formula, space group, system, functional, volume [Å³/atom], experiment
N₃Nb₂Ta, No. 38, -, MACE-MPA-0 (machine-learned potential), 11, -
corderoite (Hg3S2Cl2), I213, at 1 GPa, PET-OMAD-S (machine-learned potential), 25, Hg3S2Cl2 (I213) at ambient pressure: volume 25.52 Å³/atom (diffraction)
ordered CdS₀.₇₅Se₀.₂₅, No. 12, (001) plane strained biaxially by -0.5%, PET-OMAD-S (machine-learned potential), 20, -
half-Heusler CoSbTi, -, uniaxial strain ∥ [110]: +1.2%, r²SCAN, 17, -
AuSbSn₈, No. 21, -, PET-OMAD-S (machine-learned potential), 27, -
In₂LaO₆Y, No. 156, pressurized to 9 GPa, GGA-PBEsol, 13, -
Ag₃Cu₃Sn₂, No. 99, (001) plane strained biaxially by -1.5%, r²SCAN, 17, -
C₂SiZr, No. 8, -, LDA, 12, -
CrF₅Ga, No. 71, -, GGA-PBEsol, 13, -
Bi₂Ge₂Te₅, No. 160, (0001) plane strained biaxially by -1%, rev-vdW-DF2, 31, -
delta-NTi, -, -, GFN1-xTB (tight binding), 9, volume 9.49 Å³/atom (diffraction)
LaNiO₃, No. 167, -, MACE-MPA-0 (machine-learned potential), 12, volume 11.30 Å³/atom (diffraction)
GeS, No. 160, -, GGA-PBEsol, 19, GeS (Pnma): volume 20.48 Å³/atom (diffraction)
cubic GeTe, -, -, LDA, 25, volume 27.16 Å³/atom (diffraction)
L12 TiAl3, Pm-3m, -, EAM (force field), 17, -
AlBSb₂, No. 160, (0001) plane strained biaxially by +1.5%, PET-MAD-S 1.6 (machine-learned potential), 24, -